Simulation summary

## B1 LaSb, (001) biaxial strain, ε = -1%
PET-OMat-S (machine-learned potential) results
volume: 34.5 Å3/atom
experiment: unstrained LaSb (Fm-3m): volume 34.35 Å³/atom (diffraction)

## wurtzite BP in No. 186, (11-20) biaxial strain, ε = +2.4%
DFT-PBEsol results
volume: 12.1 Å3/atom
experiment: unstrained BP (F-43m): volume 11.77 Å³/atom (diffraction)

## Ag, (001) biaxial strain, ε = -2%
PET-OMat-S (machine-learned potential) results
volume: 17.7 Å3/atom
experiment: unstrained Ag (Fm-3m): volume 17.06 Å³/atom (diffraction)

## rhombohedral NaNCO in No. 160
r2SCAN+SOC results
volume: 13.8 Å3/atom
experiment: volume 13.93 Å³/atom (diffraction)

## Cu in Fm-3m
PW91 results
volume: 11.8 Å3/atom
experiment: volume 11.81 Å³/atom (diffraction)

## cubic SrCl2, pressure: 1 GPa
DFT-PBEsol results
volume: 26.9 Å3/atom
experiment: SrCl2 (Fm-3m) at ambient pressure: volume 28.30 Å³/atom (diffraction)

## wurtzite CdS in No. 186
DFT-PBE results
volume: 26.6 Å3/atom
experiment: volume 25.12 Å³/atom (diffraction)

## trigonal SrMg2N2 in No. 164, +0.8% [11-20] uniaxial strain
PET-MAD-S 1.6 (machine-learned potential) results
volume: 14.5 Å3/atom

## C54 TiSi2 in Fddd
DFT-PBE results
volume: 14.2 Å3/atom
experiment: volume 14.14 Å³/atom (diffraction)

## Ba3SrN2Br2 in Pm
DFT (LDA) results
volume: 26.4 Å3/atom

## fcc Pb
PET-OMat-S (machine-learned potential) results
volume: 32.5 Å3/atom
experiment: volume 30.32 Å³/atom (diffraction)

## trigonal ordered HgS0.5Se0.5 in No. 156
Stillinger-Weber (force field) results
volume: 26.6 Å3/atom

## hexagonal MoSb in No. 187
DFT-PBEsol results
volume: 19.3 Å3/atom

## tetragonal PbZnSe2 in No. 115
PET-MAD-S 1.6 (machine-learned potential) results
volume: 30.2 Å3/atom

## B1 ScS, +1.6% [001] uniaxial strain
DFT-PBEsol results
volume: 17.3 Å3/atom
experiment: unstrained ScS (Fm-3m): volume 17.23 Å³/atom (diffraction)

## YGa2 in P6/mmm, at 1 GPa
DFT-r2SCAN results
volume: 20.6 Å3/atom
experiment: YGa2 (P6/mmm) at ambient pressure: volume 21.05 Å³/atom (diffraction)